DFT results

monoclinic nickel tin antimonide Ni3Sn2Sb2 (space group C2/m), (110) surface, 7.7 Å thick film; PBE; surface energy 0.83 J/m²
orthorhombic Zr2CN (space group Pmmm), point defect N(i)[0], in-plane biaxial strain of +3%, (100) orientation (pseudocubic {110}), 32-atom simulation cell; r2SCAN+SOC; density of states within about 0.4 eV of the Fermi level 0.251 states/eV per atom
Ti3Cu2Al2 (space group I4mm), Pt substituting for Cu (site 2 of 2), 25% Pt; r2SCAN+rVV10; density of states within about 0.4 eV of the Fermi level 0.677 states/eV per atom
tetragonal ordered Mg0.5Zn0.5O (space group P-4m2), point defect Mg(Zn)[0], relative to the pure elements, supercell of 32 atoms; optB88-vdW (remark: doubtful: it includes the strain energy of another functional's geometry); formation energy -2.30 eV
orthorhombic NbW3 intermetallic (space group Cmmm), (010) surface, 4.5 Å thick film; revPBE (remark: doubtful); density of states within about 0.2 eV of the Fermi level 1.062 states/eV per atom
monoclinic ordered Sn0.25Ge0.75O2 (space group C2/m); r2SCAN; mean distance from Ge to its 6 nearest neighbours 1.905 Å
ilmenite-type LiAsO3 (space group R-3), N substituting for O, 1 in 24; r2SCAN (remark: doubtful); calculated widest gap near the Fermi level 2.162 eV
orthorhombic In5N4As (space group Imm2), (100) surface, 7.3 Å thick film; PBE; mean distance to the nearest neighbour 2.186 Å; distance between the film's outermost nuclei 7.275 Å; shortest distance between two atoms 2.097 Å
rhombohedral Hf4C3N (space group R-3m), point defect B(C) (site 2 of 2), 1 of 12 replaced; PBE; density of states within about 0.4 eV of the Fermi level 0.154 states/eV per atom
Li8Ge2SO7 (space group Pm); vdW-DF; energy of mixing from Li4GeO4 and Li4GeS4 in the Cmcm structure 47.91 meV/atom
InAs (indium(III) arsenide), thin (110)-oriented layer, approximately 9 Å thick, with P on the outermost As sites; HSE06@PBE; ionization potential 5.45 eV
trigonal Bi3Te2Se (space group P3m1), point defect Se(Bi)[0] (site 6 of 6), relative to the pure elements, supercell of 36 atoms; PBE+D3(BJ) (remark: doubtful); formation energy -0.05 eV
trigonal Zn2PI (space group P3m1); PET-OMat-S (machine-learned potential); lowest optical phonon at the zone centre (negative if imaginary) 46.96 cm⁻¹
W3GeSi5 (space group Cm), (010) surface, 6.8 Å film; PBEsol; work function 4.41 eV
orthorhombic GaNbO4 (gallium niobate) (space group Cmmm), (010) surface, 10.0 Å thick film; PBE; ionization potential 7.19 eV
Pt2Ni intermetallic, thin (0001)-oriented layer, ~13 Å thick ({111} of the parent cubic lattice), outermost Pt replaced by Rh; LDA; density of states within about 0.2 eV of the Fermi level 1.578 states/eV per atom; spin polarisation near the Fermi level -26.14 %; largest spin moment on one atom 0.893 μB
orthorhombic cobalt nickel silicide Co2NiSi6 (space group Immm), (100) surface, 7.6 Å thick film; PBE; density of states within about 0.2 eV of the Fermi level 0.538 states/eV per atom
Au4Cu (space group R-3m), Ag substituting for Au (next to 12 Au), 1 in 28; PBE; substitution energy -0.15 eV
tetragonal stannous oxide, ultrathin sheet, 1L; optB88-vdW; calculated band gap 3.04 eV [experimental value: SnO (P4/nmm): optical gap = 4.2 eV (nanostructure, 1 layer, electron energy-loss onset)]
PbSnSe2 (space group R-3m); r2SCAN; calculated smallest direct gap 0.154 eV
SiC3 (space group R3m), neutral C vacancy (next to 3 C and 1 Si), under -0.75% of biaxial strain in the (0001) plane ({111} on the underlying cubic axes), 28-atom cell; WC (remark: doubtful: the moment doesn't fit the electron count, so bands are partly filled on this k-mesh); net spin moment of the cell 0.713 μB; largest spin moment on one atom 0.057 μB
Bi2O2Se (space group I4/mmm), (101) surface, 11.1 Å film; PBEsol; electron affinity 3.30 eV
tetragonal lead titanium oxide (space group P4mm), point defect V(Ti)[0], 30 atoms per supercell; HSE06; calculated widest gap near the Fermi level 1.970 eV; calculated gap between filled and empty levels 0.412 eV
rhombohedral CdSnAs2 (cadmium tin arsenide) (space group R-3m); PBEsol; lattice constant a 3.989 Å; lattice constant c 19.45 Å